ordered W0.5Mo0.5SSe in P3m1, -1.5% isotropic strain within the (0001) plane | GW (G0W0 from PBE) | theoretical band gap 1.19 eV [measured: W0.5Mo0.5SSe (alloy, P63/mmc): optical gap = 1.74 eV (nanostructure, UV-Vis absorbance)]
Sr2VPtO6 in P4/mmm | PET-OMat-S (machine-learned potential) | shear modulus (Hill average) 76.05 GPa | Young's modulus (Hill average) 197.8 GPa | elastic constant C11 262.1 GPa | elastic constant C12 108.7 GPa | elastic constant C13 96.72 GPa | elastic constant C33 373.5 GPa
ordered EuGa0.5Al1.5 in R-3m | SCAN | magnetic moment 2.37 μB/atom
TaVO5 in P2/m | DFT-PBEsol | volume 11.1 Å³/atom [measured: TaVO5 (Pnma): volume = 16.19 Å³/atom (diffraction)]
monoclinic nickel diphosphide | DFT-PBE (remark: without LO-TO splitting) | highest zone-center phonon 446 cm-1
ordered MgZr0.5Ti0.5O3 in P4/mmm | MACE-MPA-0 (machine-learned potential) | formation energy -2.58 eV/atom
TiPtSe4 in P-3m1 | rev-vdW-DF2 | formation energy -0.75 eV/atom
scandium iodide in P-31m | PBE+D3(BJ) | shear modulus (Hill average) 9.04 GPa | Young's modulus (Hill average) 22.15 GPa | elastic constant C11 36.12 GPa | elastic constant C12 8.99 GPa | elastic constant C13 3.47 GPa
IrCo5 in Amm2 | DFT-PBE | lattice constant a 4.097 Å | lattice constant b 2.577 Å | lattice constant c 13.16 Å | density 11.64 g/cm³ | mean distance to the nearest neighbour 2.488 Å | shortest distance from Ir to its first shell of neighbours 2.535 Å
Mo2Rh3 in P-3m1, P = 10 GPa | DFT-PBE | density of states within about 0.2 eV of the Fermi level 1.224 states/eV per atom
MgFeCr4O8 in Imm2, +1.5% uniaxial strain along [100] | DFT-PBE (remark: doubtful) | density of states within about 0.4 eV of the Fermi level 0.212 states/eV per atom | spin polarisation near the Fermi level -99.12 %
ZrWN2 in R-3m | PET-OMat-S (machine-learned potential) | volume 11.1 Å³/atom